First-principles data

crystal  symmetry  case  method  remark  volume [Å³ per atom]  measured
KSrHfBiO6  F-43m  +0.75% biaxial strain in the (001) plane  vdW-DF-cx  -  14.6  -
Ba₂NbSnO₆  P4/mmm, no. 123  P = 12 GPa  rev-vdW-DF2  -  13.7  -
Ga₂AsSb  P3m1, no. 156  -  MACE-MPA-0 (machine-learned potential)  -  26.9  -
YMoPt₂  Amm2, no. 38  -  SevenNet-0 (machine-learned potential)  doubtful: it relaxed to a cell whose proportions differ from the given one's by over 8%  18.7  -
BaPbTi₂O₆  P4/mmm, no. 123  -  PET-OMat-S (machine-learned potential)  -  12.8  -
B3 TiC  -  -  DFT-r2SCAN  -  13.2  TiC (Fm-3m): volume 10.13 Å³/atom (diffraction)
MnFeCoNi  Pmm2, no. 25  -  MEAM (force field)  -  11.5  -
NiMoAl10  P312  -  PET-MAD-S 1.6 (machine-learned potential)  -  14.8  -
Sn5Ge7  P3  -  DFT-PBE  -  28.8  -
cubic perovskite CaTiO₃  -  P = 16 GPa  DFT (LDA)  -  10.3  CaTiO3 (Pnma) at ambient pressure: volume 11.18 Å³/atom (diffraction)
InAl₂P₃  Imm2, no. 44  -  GFN1-xTB (tight binding)  -  23.0  -
CoNi₂Si₆  I4/mmm, no. 139  P = 4.5 GPa  CHGNet 0.3.0 (machine-learned potential)  -  12.7  -
TaNbN₂  Pmm2, no. 25  (100) biaxial strain, ε = +1.2%  PET-MAD-S 1.6 (machine-learned potential)  -  11.1  -
Ru₂Rh₃CoAl₆  Pmmm, no. 47  -1% strain applied along the [001] axis  MACE-MPA-0 (machine-learned potential)  -  13.2  -
SnGe₇SSe₇  Pm, no. 6  -0.75% strain applied along the [001] axis  rVV10  -  25.1  -
MgSc  R3̄m, no. 166  -  DFT-PBE  -  24.4  -
β-quartz SiO₂  -  (0001) biaxial strain, ε = -1%  PBE+D3(BJ)  -  13.6  unstrained SiO2 (P6222): volume 13.23 Å³/atom (diffraction)
ScCu₄Al₈  I4/mmm, no. 139  -  rev-vdW-DF2  -  15.0  -
Sb₂SSeI₂  P2₁/m, no. 11  -  PBE+D3(BJ)  -  29.8  -
A15 V3Ge  Pm-3n  -4.5% biaxial strain in the (001) plane  DFT (LDA)  -  12.1  unstrained V3Ge (Pm-3n): volume 13.55 Å³/atom (diffraction)
ScNbN₂O  Cmmm, no. 65  -1% strain applied along the [010] axis  PET-OMAD-S (machine-learned potential)  -  16.0  -
MgZnO₂  R3̄m, no. 166  +1% strain applied along the [11̄00] axis  DFT-PBEsol  -  9.6  -
Sn8S2Se3Te3  Pmm2  -  SevenNet-0 (machine-learned potential)  -  29.9  -
B4 MgO  -  (112̄0) biaxial strain, ε = +1%  DFT-PBEsol  -  11.9  unstrained MgO (Fm-3m): volume 9.34 Å³/atom (300 K, diffraction)
Heusler MnPd₂Sb  -  -  DFT-PBE  -  17.0  volume 16.48 Å³/atom (diffraction)
Ge3SnO8  Immm  -  MACE-MPA-0 (machine-learned potential)  -  10.5  -
NiAg₂In  P3m1, no. 156  P = 4 GPa  PET-OMat-S (machine-learned potential)  -  16.8  -
LiAuTe  Fddd, no. 70  -3% strain applied along the [010] axis  DFT-PBE  -  26.8  -
BiSbSeTe₂  Cm, no. 8  -0.8% strain applied along the [100] axis  r2SCAN+D3(BJ)  -  31.9  -
RhCuAl₄  P4/mmm, no. 123  P = 10 GPa  DFT-PBEsol  -  15.2  -
GaSb  P4/mmm, no. 123  -  DFT (LDA)  -  22.9  -
GaInN₂  P4̄m2, no. 115  -  WC  -  13.6  -